DFT results

compound, space group, case, measured, method, volume per atom [Å³ per atom]
monoclinic BiSb₃Te₆, #8, (100) plane strained biaxially by +2.4%, -, MACE-MPA-0+D3(BJ) (machine-learned potential), 32.6
trigonal NbWSSe₃, #156, -, -, GFN1-xTB (tight binding), 17.8
trigonal CuCo₂Ni, #156, -, -, GGA-PBEsol, 10.6
tetragonal HfTi₄N₅, #87, -, -, GFN1-xTB (tight binding), 9.3
tetragonal MgCdSe₂, #122, -, -, PBEsol+D3, 26.9
rock-salt RbCl, -, -, volume = 35.60 Å³/atom (diffraction), LDA, 32.4
AlBiSc2O6, R32, -, -, GGA-PBE, 12.6
W2Ni3Si, P63/mmc, -0.5% uniaxial strain along [0001], -, SevenNet-l3i5 (machine-learned potential), 12.3